Computed values

Y2S2Te (space group I4/mmm) by MACE-MPA-0 (machine-learned potential) -> elastic constant C11 85.16 GPa, elastic constant C12 37.47 GPa, elastic constant C13 21.28 GPa, elastic constant C33 96.88 GPa, elastic constant C44 -27.80 GPa
Cd3ZnS2Te2 (space group R3m), -1% equibiaxial strain in (0001) by optB88-vdW -> energy relative to the unstrained cell 1.546 meV/atom, mean in-plane stress, positive in tension -0.851 GPa
1T-titanium diselenide (space group P-3m1), P = 0.5 GPa by r2SCAN+rVV10 -> volume 21.8 Å³ per atom [measured: TiSe2 (P-3m1) at ambient pressure: volume 21.60 Å³/atom (diffraction)]
WNi8 (space group I4/mmm) by hybrid DFT (HSE06) -> density of states within about 0.2 eV of the Fermi level 0.554 states/eV per atom
ST12 germanium by r2SCANh -> calculated smallest direct gap 1.120 eV
TaCr5 (space group Cmmm), on the lattice of VCr5 by DFT-PBEsol -> density of states within about 0.2 eV of the Fermi level 0.577 states/eV per atom
Ta2Ir5RuC4 (space group I4/mmm) by DFT (r2SCAN) -> density of states within about 0.4 eV of the Fermi level 0.384 states/eV per atom
RbScTe2 (space group P63/mmc) by DFT-PBEsol -> elastic Debye temperature 203.2 K
Ag (space group Fm-3m), +0.75% biaxial strain in the (110) plane by DFT (r2SCAN) -> volume 17.4 Å³ per atom [measured: unstrained Ag (Fm-3m): volume 16.87 Å³/atom (diffraction)]
CsRbNa4As2 (space group Pmm2) by DFT-PBEsol -> formation energy -0.36 eV per atom
Sn3Cd4SeTe6 (space group C2/m) by PET-OMat-S (machine-learned potential) (remark: without LO-TO splitting) -> highest zone-center phonon frequency 113 cm⁻¹
Nb3Zn2 (space group I4/mmm) by DFT (r2SCAN) -> formation energy 0.05 eV per atom
MoAlF6 (space group Fm-3m) by DFT (r2SCAN) -> lattice constant a 7.697 Å, density 3.452 g/cm³, mean distance to the nearest neighbour 1.830 Å
Al2CO (space group R-3m) by MACE-MPA-0 (machine-learned potential) -> shear modulus (Hill average) 82.84 GPa, Young's modulus (Hill average) 215.8 GPa, elastic constant C11 309.5 GPa, elastic constant C12 162.0 GPa, elastic constant C13 84.05 GPa, elastic constant C33 363.1 GPa
YZnAsO (space group P4/nmm) by DFT (r2SCAN) -> calculated smallest direct gap 1.608 eV [measured: band gap 1.9 eV (optical)]
Zr2MoAg (space group P4/mmm) by N12 -> formation energy -0.07 eV per atom
YPd2Zn (space group R-3m) by DFT (r2SCAN) -> formation energy -0.77 eV per atom
Y3Co2Sn3 (space group C2/m) by MACE-MPA-0 (machine-learned potential) -> bulk modulus 73 GPa
Fe7Pt (space group I4/mmm) by r2SCAN+rVV10 -> net magnetic moment 2.47 μB per atom
GaB3N4 (space group Imm2), P = 6 GPa by GFN1-xTB (tight binding) -> calculated band gap 0.34 eV
In7Te10 (space group R32) by hybrid DFT (HSE06) -> calculated smallest direct gap 1.779 eV
B4BiAsSb2 (space group Amm2), -1.6% equibiaxial strain in (001) by hybrid DFT (HSE06) -> calculated smallest direct gap 1.157 eV, median energy of the optical transitions 5.682 eV, energy relative to the unstrained cell 6.657 meV/atom, mean in-plane stress, positive in tension -3.917 GPa
Pb4SSe2Te (space group Cccm) by DFT-PBEsol -> volume 28.9 Å³ per atom
PdInF6 (space group C2/m) by r2SCAN+rVV10 -> formation energy -2.03 eV per atom
Na5NpO6 (space group C2/m), +0.75% equibiaxial strain in (100) by DFT-PBEsol -> hole mass (harmonic mean over directions) 3.197 m_e, energy relative to the unstrained cell 0.531 meV/atom, mean in-plane stress, positive in tension 0.880 GPa
TaNb3Fe8 (space group R3m), in the ferromagnetic phase by rVV10 (remark: doubtful) -> volume 13.3 Å³ per atom
SrAcFeO4 (space group I4mm), parallel spins by DFT-PBEsol -> lattice constant a 3.792 Å, lattice constant c 13.10 Å, density 7.663 g/cm³, mean distance to the nearest neighbour 2.152 Å
LuGaAl2O6 (space group P4/mmm) by HISS -> calculated band gap 0.00 eV
tellurium (space group Pm-3m) by HISS -> density of states within about 0.2 eV of the Fermi level 0.500 states/eV per atom, mean Fermi velocity 17.50 10⁵ m/s
CrAsSiO (space group Pmma) by SOGGA11 -> volume 14.2 Å³ per atom
cesium manganese iodide (space group Pm-3m) by hybrid DFT (HSE06) -> mean electron effective mass 0.23 electron masses
Ag2HgSbTe4 (space group I-42m) by WC -> density of states within about 0.2 eV of the Fermi level 0.437 states/eV per atom